G0W0@r²SCAN gives GaOF (P41212) a calculated excess of the least direct gap over the band gap by G0W0, before the exciton of 0.00 eV. r2SCAN gives a (112)-oriented tetragonal Be3 Co1 surface (I4/mmm, No. 139) a work function of 5.1 eV. r2SCAN predicts that He$_\text{i}$ in tetragonal Al5 Sc1 Ti2 (I4/mmm, No. 139) has a binding energy of one added He atom of -2.93 eV, a volume that one added He atom takes up of 8.0 Å³ and a change of the cell's net moment with one He atom added of 0.65 μB. Measurements on MnTiO3 (R-3) find a volume of 10.89 Å³/atom (diffraction). r²SCAN+U+rVV10 predicts that LiNbO3-type MnTiO$_{3}$ has a volume of 11 Å³ per atom. r²SCAN+rVV10 gives Li2CuGe (F-43m) a bulk modulus of 70 GPa. r²SCAN+rVV10 gives monoclinic Ag1 Bi16 Ga32 P15 Si1 (P2, No. 3) (spin polarisation off) a formation energy of -0.2 eV per atom. r2SCAN gives cubic Dy1 Tl1 (Pm$\bar{3}$m, No. 221) a shear modulus of 19 GPa and a Young's modulus of 52 GPa. In experiments on Mg2SiO4 (forsterite, olivine, Pnma), the band gap is 8.8 eV (approximate). HSE06 gives Mg2SiO4 (Fd-3m) a calculated least direct gap of 7.04 eV. r2SCAN predicts that triclinic H14 Na1 O24 P8 Sc3 (P$\bar{1}$, No. 2) has a bulk modulus of 30 GPa. r2SCAN gives a (10$\bar{1}$0)-oriented hexagonal Cu1 Sc1 Si1 surface (P$\bar{6}$2m, No. 189) a surface energy of 1.9 J/m². r2SCAN gives trigonal Li4 Si1 Zn1 (P$\bar{3}$m1, No. 164) a mean surface energy of the equilibrium shape of 0.61 J/m², a share of the equilibrium shape on its main form of face of 61 %, a flatness of the equilibrium shape of 1, an elongation of the equilibrium shape of 1.03, a sphericity of the equilibrium shape of 0.87 and a formation energy of a 5 nm particle of -0.179 eV per atom. r²SCAN+U predicts that monoclinic Li1 O4 Ti2 (P2/m, No. 10) has a density of 3.69 g/cm³ and an energy above competing phases of 71 meV/atom. r2SCAN gives Al$_\text{i}$ in cubic Ge64 Y1 (P$\bar{4}$3m, No. 215) (remark: with one Ge atom pushed out of its site, with the framework broken) a binding energy of one added Al atom of -1.53 eV. In the lab, CaCuVO4(OH) (P212121) shows a density of 3.75 g/cm³ (calciovolborthite). r2SCAN predicts that CaCuVO4(OH) (P212121) has a density of 3.92 g/cm³, an energy above competing phases of -16 meV/atom and a cohesive energy of 5.23 eV/atom. G0W0@r²SCAN predicts that ZnGaPS (R3m) (start: r²SCAN) has a least direct gap by G0W0 from r2SCAN of 3.10 eV and an excess of the least direct gap over the band gap by G0W0 from r2SCAN of 0.10 eV. r²SCAN+rVV10 predicts that orthorhombic Al1 Cu1 Hg2 Te4 (Pmn2$_{1}$, No. 31) has a density of 6.80 g/cm³, an energy above competing phases of 7 meV/atom and a cohesive energy of 2.69 eV/atom. r2SCAN gives tetragonal B2 C2 Ca1 (I4/mcm, No. 140) a shear modulus of 103 GPa and a Young's modulus of 248 GPa. r2SCAN predicts that neutral V$_\text{S}$ in tetragonal Cu1 Ga1 Ge1 S4 (I$\bar{4}$, No. 82) (at the S-rich extreme) has a formation energy of 2.2 eV. r2SCAN predicts that rhombohedral Bi1 O3 Sc1 (R3c, No. 161) has a bulk modulus of 84 GPa. r²SCAN+rVV10 gives a (112)-oriented tetragonal O22 Pb18 Sn1 Ti1 surface (I4, No. 79) (remark: may be polar) a surface energy of 0.6 J/m². r²SCAN+rVV10 gives triclinic F6 Pd1 Tl1 (P$\bar{1}$, No. 2) a largest atomic moment of 0.60 μB, a magnetisation of 0.00 T and a lead of parallel spins over the best other order of -3 meV per magnetic atom. r2SCAN gives a (001)-oriented tetragonal N1 Sc4 Si2 surface (I4/mmm, No. 139) a surface energy of 0.9 J/m². r2SCAN gives cubic Gd6 Zn23 (Fm$\bar{3}$m, No. 225) a density of 8.07 g/cm³, an energy above competing phases of 21 meV/atom, a cohesive energy of 2.32 eV/atom and a states at Fermi level of 0.37 per eV per atom. r2SCAN gives orthorhombic Ga3 Ni7 Zn2 (Fmmm, No. 69) (remark: 75% if the elements aren't told apart) a share of the equilibrium shape on its main form of face of 42 %. r²SCAN+rVV10 gives the (321) surface of Na2TlSb (Fm-3m) a surface energy of 0.5 J/m². r2SCAN predicts that a (111)-oriented B-Ta$_{2}$O$_{5}$ surface (C2/c, No. 15) has an ionization potential of 7.6 eV. In experiments on Al1 F6 Li1 Sr1 (P-31c), the optical gap is 10.4 eV (optical absorption edge). r²SCAN+rVV10 predicts that trigonal Al1 F6 Li1 Sr1 (P$\bar{3}$1c, No. 163) has a calculated band gap of 8.3 eV. r2SCAN gives Ni$_\text{i}$ in cubic Cd1 Se4 Zn3 (P$\bar{4}$3m, No. 215) a binding energy of one added Ni atom of -1.97 eV, a volume that one added Ni atom takes up of 8.3 Å³ and a change of the cell's net moment with one Ni atom added of 0.00 μB. r2SCAN gives Sc3BO6 (Pnma) a net magnetic moment of 0.0 μB per atom. r²SCAN+U+rVV10 gives the (10-3) surface of Ni9O10 (P-1) a surface energy of 1.2 J/m². HSE06 predicts that monoclinic Mg1 O6 Sr2 Te1 (C2/m, No. 12) has a calculated least direct gap of 4.64 eV. r2SCAN gives tetragonal Co8 Li1 Ni23 (P4/mmm, No. 123) a volume of 11 Å³ per atom.